First-principles data

compound	symmetry	case	theory	remark	result	experimental value
Hf6RuGa2	P-62m	-	r²SCAN	-	magnetic moment 0.00 Bohr magnetons per atom	-
C15 Mo<sub>2</sub>Zr	-	-	r²SCAN	-	ΔE<sub>f</sub> -0.13 eV per atom	formation enthalpy = -17.4 kJ/mol (powder, high-temperature direct synthesis calorimetry)
LiGdCl4	I41/a	-	r2SCAN+rVV10	the magnetic order is undecided	largest local moment 6.97 μB; volume magnetization μ<sub>0M</sub> 0.60 T; energy gain of the FM state over the most stable alternative spin configuration 0.0 meV per magnetic atom	-
P<sub>4</sub>RuSi<sub>4</sub>	P1	-	HSE06	-	calculated min. direct gap 2.43 eV	-
Hf2Zr2O	P-3	-	r²SCAN	-	shear modulus G 66 GPa; Young's modulus E 171 GPa	-
MnFe4	Fmmm	(012) surface	r²SCAN	-	specific surface energy 2.23 J/m^2	-
CaGa	Cmcm	(0 1 0) surface	r²SCAN	-	electron work function 2.72 eV	-
CaPdSn	Pnma	-	r²SCAN	-	magnetic moment 0.00 Bohr magnetons per atom	-
CaCdTe<sub>4</sub>Zn<sub>2</sub>	I-42m	(1 1 0) surface	r2SCAN+rVV10	-	specific surface energy 0.38 J/m^2	-
As<sub>2</sub>CaHoNi<sub>2</sub>	P6<sub>3</sub>/mmc	-	r²SCAN	-	shear modulus G 48 GPa; Young's modulus E 124 GPa	-
anti-ReO3-type NNa<sub>3</sub>	-	-	r²SCAN	-	volume 26.1 Å³/atom	volume = 26.37 Å³/atom (293 K, diffraction)
AlFeO<sub>3</sub>	R-3	-	r2SCAN+U	-	ρ 4.63 g/cm3; energy above the convex hull of competing phases 38 meV per atom	-